[LDA] ScGaAlN3 (space group P3m1), +5.4% shear strain between [1-100] and [11-20]: hole conductivity effective mass (directional harmonic mean) = 0.591 m_0
[PBE] MnCo (space group R-3m), +2% uniaxial strain along [11-20]: volume = 10.6 Å³ per atom
[PBEsol] trigonal Mg₃Zn₂CdO₆ (space group P31m, #157): me* = 0.22 m_0
[PBE] ScN (space group P-6m2): mass density = 4.127 g/cm3, nearest-neighbor distance averaged over all atoms = 2.287 Å, lattice constant a = 3.110 Å, cell length c = 2.831 Å, shortest Sc–X distance (X any atom) = 2.287 Å; vs measured: ScN (B1, Fm-3m): density 4.21 g/cm³
[PBE] orthorhombic Mn₂CoNi (space group Pmmm, #47): volume = 11.2 Å³ per atom
[r2SCAN] orthorhombic VTi₃Si₄ (space group Pmmm, #47), -0.5% biaxial strain in the (001) plane: volume = 13.9 Å³ per atom
[HSE06@PBE] rhombohedral ordered Ga₀.₅Al₁.₅O₃ (space group R3, #146), +1.5% biaxial strain in the (11-20) plane: calculated minimum direct band gap = 6.406 eV; vs measured: Ga0.5Al1.5O3 (alloy, R-3c): band gap 7.88 eV (film, XPS energy-loss onset)
[r2SCAN] marcasite-type osmium diantimonide, +2% uniaxial strain along [100]: volume = 21.9 Å³ per atom; vs measured: unstrained OsSb2 (Pnnm): volume 21.26 Å³/atom (diffraction)
[LDA] orthorhombic Pb₃HfNb₂O₉ (space group Cmmm, #65), -1% biaxial strain in the (100) plane: calculated energy gap = 0.00 eV
[r2SCAN] orthorhombic LaThW₂B₈ (space group Amm2, #38), +0.75% biaxial strain in the (001) plane: N(E) within ~0.4 eV of EF = 0.243 states/eV per atom, strain energy = 2.003 meV atom⁻¹, average in-plane normal stress (+ tensile, − compressive) = 3.560 GPa
[revTPSS] ordered Ga₂Se₁.₅Te₁.₅, free-standing 2D crystal, on the lattice of Sb4Se3Te3 (remark: doubtful: a control may not isolate what it is meant to, or may not be quite as described): hole conductivity effective mass (directional harmonic mean) = 0.442 m_0
[LDA] trigonal ordered In₀.₅Al₀.₅N (space group P3m1, #156), +1.5% biaxial strain in the (0001) plane, other dimensions held (remark: without LO-TO splitting): highest-frequency Γ mode without LO–TO splitting = 697 1/cm
[PBE] hexagonal HfMg (space group P-6m2, #187): N(E) within ~0.2 eV of EF = 0.754 states/eV per atom, average vF = 3.620 10⁵ m/s
[PBE+U] EuZr3O4F6 (space group Fm-3m): lattice constant a = 11.02 Å
[PBE] trigonal HfZrTaO₆ (space group P-3m1, #164), P-3m1 order with 33% unlike pairs: ΔE relative to the P3m1 configuration = -1.062 meV atom⁻¹
[PET-OMAD-S (machine-learned potential)] hexagonal ordered Ge₀.₇₅Si₀.₂₅ (space group P-6m2, #187), -1% uniaxial strain along [0001]: lowest Γ-point phonon frequency excluding acoustic modes (imaginary reported as negative) = 50.48 1/cm
[PBE+U] hexagonal Na₃GdAu₂In₆ (space group P6₃/mmc, #194): formation energy = -0.27 eV atom⁻¹
[PBEsol] orthorhombic InVO₃ (space group Pnma, #62): volume = 10.7 Å³ per atom
[PBEsol] Sb₂SeTe₂, free-standing 2D crystal: lattice constant a = 4.145 Å, nearest-neighbor distance averaged over all atoms = 2.930 Å, geometric thickness (center to center of the outermost atoms) = 7.215 Å
[Tersoff (force field)] rhombohedral ordered Si₀.₅Ge₀.₅ (space group R3m, #160), +0.5% biaxial strain in the (0001) plane: lowest Γ-point phonon frequency excluding acoustic modes (imaginary reported as negative) = 170.4 1/cm
[PET-MAD-S 1.6 (machine-learned potential)] rhombohedral LaLuAl₂O₆ (space group R32, #155), +1.2% biaxial strain in the (0001) plane: strain energy = 4.321 meV atom⁻¹, average in-plane normal stress (+ tensile, − compressive) = 5.441 GPa
[PBEsol] monoclinic TiV₂NbO₈ (space group C2/m, #12), +2.4% biaxial strain in the (010) plane: N(E) within ~0.4 eV of EF = 0.471 states/eV per atom, spin polarization around the Fermi energy = 88.93 %, largest atomic spin magnetic moment = 1.323 μB
[PBE+D3(BJ)] tetragonal lanthanum dicarbide: volume = 16.8 Å³ per atom; vs measured: volume 16.95 Å³/atom (diffraction)
[vdW-DF-cx] tetragonal MnFeCo (space group I4mm, #107), -3% uniaxial strain along [110], other dimensions held (remark: doubtful): magnetic moment = 0.28 Bohr magnetons per atom
[PET-MAD-S 1.6 (machine-learned potential)] trigonal Nb₄CAs₃ (space group P3m1, #156): Hill shear modulus = 103.8 GPa, E_VRH = 260.5 GPa, elastic constant C11 = 271.6 GPa, elastic constant C12 = 84.09 GPa, elastic constant C13 = 148.4 GPa, elastic constant C33 = 314.8 GPa
[PBE] tetragonal Co₂HfV₂ (space group I4/mmm, #139): N(E) within ~0.2 eV of EF = 0.784 states/eV per atom
[PET-OMat-S (machine-learned potential)] NaVOH3 (space group P-1) (remark: not the ground state): volume = 10.9 Å³ per atom
[PBE+D4] trigonal InAlNSb (space group P3m1, #156): formation energy = -0.02 eV atom⁻¹
[PET-OMAD-S (machine-learned potential)] GeSiS2Se2 (space group P1), P1 order with 67% unlike pairs: energy relative to the C2 ordering with 67% unlike pairs = 0.073 meV atom⁻¹
[PET-OMAD-S+D3(BJ) (machine-learned potential)] rhombohedral K₃SbTe₄ (space group R3c, #161) (remark: doubtful): Hill shear modulus = 12.31 GPa, E_VRH = 31.79 GPa, highest zone-center phonon frequency of the computed cell = 191.7 1/cm, Poisson's ratio from the Hill-averaged bulk and shear moduli = 0.291, polycrystalline P-wave velocity = 2.958 km s⁻¹, aggregate shear-wave velocity VS = 1.606 km s⁻¹
[PBE] GeSiO4 (space group P63), at 12 GPa: lattice constant a = 4.725 Å, cell length c = 8.770 Å, mass density = 3.226 g/cm3, nearest-neighbor distance averaged over all atoms = 1.619 Å
[PBEsol] InSn (space group P63/mmc): Debye temperature ΘD from the average sound velocity = 124.9 K